InGaN2 in Cm, Si substituting for Ga (site 2 of 3), 1 in 9 by DFT (r2SCAN) => ΔE_sub -0.4 eV
hexagonal ordered NiAs0.5Sb0.5 in P-6m2, neutral antimony vacancy (V_Sb), 32-atom simulation cell by DFT-PBEsol => average outward displacement of the defect's nearest neighbors 0.003 Å, displacement d_max of the most displaced host atom 0.087 Å
trigonal ScGe2SbS5 in P3m1, free-standing 2D crystal, 1-layer slab by DFT (LDA) (remark: doubtful) => ionisation energy 6.6 eV
(010) monoclinic ZrTi2FeNi2 surface in P2_1/m, 4.1 Å slab by DFT-PBEsol (remark: doubtful) => work function 3.9 eV
(11-20) delafossite silver indium oxide surface in R-3m, 9.9 Å slab by HSE06@PBE => calculated Eg^dir 1.585 eV; vs experimental value: bulk AgInO2 (3-layer polytype, R-3m): smallest direct gap 3.0 eV (powder, diffuse reflectance)
orthorhombic IrPtSi2 in Pmn2_1 by r²SCAN+rVV10 => DOS within ~0.4 eV of EF 0.130 states/eV per atom
α-Sr3P2O8, neutral strontium vacancy (V_Sr) (6-fold site), relative to the pure elements, supercell of 52 atoms by DFT-PBEsol => formation energy E_f 10.6 eV
TiMo in C2/m, (110) surface, 9.8 Å film by DFT-PBE (remark: doubtful: it includes the strain energy of another functional's geometry) => surface energy per unit area 2.4 J/m2
orthorhombic indium monoantimonide (InSb) in Cmcm, indium-site zinc (Zn_In) (next to 6 Sb), on 1 of 12 sublattice sites by WC (remark: doubtful: it includes the strain energy of another functional's geometry) => ΔE_sub 0.7 eV
monoclinic GaAlO3 in Cm, gallium-site titanium (Ti_Ga) (4-fold site), on 1 of 6 sublattice sites by DFT-PBE (remark: doubtful: it includes the strain energy of another functional's geometry) => ΔE_sub -1.5 eV
(100) monoclinic IrCoSi2 surface in P2_1, 9.1 Å slab by DFT-PBEsol => surface energy per unit area 2.5 J/m2
trigonal In2GaAs2Sb in P3m1 by MACE-MPA-0 (machine-learned potential) => ΔHf -0.2 eV atom⁻¹
alpha-tin(II) oxide, free-standing 2D crystal, 3 monolayers by PBE+D3(BJ) => ionisation energy 4.3 eV; vs experimental value: SnO (P4/nmm): ionisation energy 4.65 eV (film, p-type, measured in air, photoelectron spectroscopy in air)
monoclinic HfSnS2Se2 in Pm, free-standing 2D crystal, 1-layer slab by PBE+D3(BJ) (remark: doubtful) => work function 5.8 eV
trigonal GeSi2C3 in P3m1, neutral germanium vacancy (V_Ge), relative to the pure elements, supercell of 24 atoms by DFT-PBE => formation energy E_f 5.8 eV
monoclinic AgAl6 in C2/m, silver-site zinc (Zn_Ag), on 1 of 4 sublattice sites by DFT-PBE (remark: doubtful) => DOS within ~0.4 eV of EF 0.368 states/eV per atom
CaI2 in Pnnm, neutral H interstitial, 24-atom cell, Ca-rich by AM05 => formation energy E_f 2.0 eV
monoclinic ordered In0.5Ga0.5As0.25P0.75 in Pm by PET-OMat-S (machine-learned potential) => formation energy referenced to the Pmc21 phases of InGaP2 and InGaAs2 0.959 meV/atom
rock salt hafnium(III) nitride, neutral carbon interstitial (C_i), supercell of 32 atoms, under nitrogen-rich conditions by optB86b-vdW (remark: doubtful: it includes the strain energy of another functional's geometry) => formation energy E_f 4.2 eV
Ga2Al2GeO8 in C2/m by MACE-MPA-0+D3(BJ) (machine-learned potential) => bulk modulus B0 154 GPa
(110) CsCl-type ruthenium monosilicide surface, 6.2 Å slab by DFT-PBE => work function 4.9 eV
cubic Ag3NbSe4 in P-43m, selenium-site phosphorus (P_Se), on 1 of 16 sublattice sites by DFT-PBEsol => calculated largest Eg near the Fermi energy 1.207 eV, calculated HOMO-LUMO gap 0.000 eV
orthorhombic Ca3MgOF6 in Pmn2_1 by DFT (LDA) => electron effective mass m* 0.54 m0
NiSi in Pmmn, Pt substituting for Ni, 1 in 16 by SevenNet-0 (machine-learned potential) (remark: doubtful: it relaxed to a cell whose proportions differ from the given one's by over 8%) => ΔE_sub 0.0 eV